* HgSb$_{2}$S$_{2}$Cl$_{2}$ (space group C2/m): HSE06 (remark: doubtful: it relaxed to a cell whose proportions differ from the given one's by over 8%) E$_{form}$ -0.43 eV/atom
* V$_{6}$WGe (space group Pm$\bar{3}$), point defect Mo$_\text{W}$, 1 out of 4: TM (remark: doubtful: it includes the strain energy of another functional's geometry) energy of substitution 0.00 eV
* (101) BaY$_{4}$In$_{5}$ surface (space group P4/mmm), film thickness 11.1 Å: PET-OMAD-S (machine-learned potential) surface energy per unit area 0.97 J m-2
* (001) YPdGa surface (space group Pnma), film thickness 3.8 Å: r2SCAN+SOC density of electronic states g(E) within roughly 0.2 eV on either side of the Fermi level 0.726 states/eV per atom
* Ga$_{3}$Al$_{5}$P$_{4}$As$_{4}$ (space group P1): HSE06 calculated widest band gap in the vicinity of the Fermi level 2.032 eV, calculated highest occupied to lowest unoccupied eigenvalue gap 2.032 eV
* Ca$_{3}$Ag$_{8}$Ga (space group Cm), neutral point defect Ga$_\text{Ca}$ (next to 12 Ag and 4 Ca), 36-atom simulation cell, with respect to the elemental phases: HSE06 (remark: doubtful: it includes the strain energy of another functional's geometry) E$_{form}$ 0.61 eV
* Na2AgSbCl6 (space group R3), neutral Sb vacancy, 40-atom cell, from the pure elements: mBEEF (remark: doubtful: it includes the strain energy of another functional's geometry) E$_{form}$ 3.76 eV
* HfZr4C4N (space group I4/mmm), (110) surface, 4.6 Å film: r²SCAN work function φ 2.69 eV
* In$_{5}$P$_{2}$AsSb$_{2}$ (space group Cm), point defect O$_\text{P}$, 1 out of 6: GGA-PBEsol energy of substitution -0.85 eV
* (110) CsCl-type uranium monoarsenide surface, film thickness 14.6 Å: r²SCAN work function φ 3.72 eV
* Ag$_{2}$CdP$_{2}$S$_{6}$, neutral point defect P$_\text{S}$ in a sheet, 33-site supercell: GGA-PBEsol (remark: doubtful) total spin moment per cell 0.494 μ_B, largest atomic spin magnetic moment 0.101 μ_B
* Pd4Sn (space group Fdd2), neutral Pd vacancy (12-fold site), 30-atom cell: GGA-PBEsol density of electronic states g(E) within roughly 0.4 eV on either side of the Fermi level 0.615 states/eV per atom
* ZnSnSb2 (space group I-42d), Bi substituting for Sb, 1 in 16: HISS calculated widest band gap in the vicinity of the Fermi level 0.793 eV, calculated highest occupied to lowest unoccupied eigenvalue gap 0.793 eV; vs measured: undoped ZnSnSb2 (I-42d): band gap 0.4 eV
* MoRh (space group P4/mmm): r2SCAN+SOC density of electronic states g(E) within roughly 0.2 eV on either side of the Fermi level 0.499 states/eV per atom, ⟨v$_{F}$⟩ 7.441 10⁵ m/s
* Fe$_{3}$Al$_{2}$Si$_{3}$ (space group P$\bar{1}$), point defect Ge$_\text{Si}$ (6-fold site), 1 out of 12: DD-PBE0 calculated widest band gap in the vicinity of the Fermi level 0.468 eV, calculated highest occupied to lowest unoccupied eigenvalue gap 0.468 eV; vs measured: undoped Fe3Al2Si3 (P-1): band gap 0.18 eV (polycrystal, Arrhenius plot of resistivity)
* HfTiV$_{2}$Se$_{8}$, ultrathin sheet: LDA work function φ 5.55 eV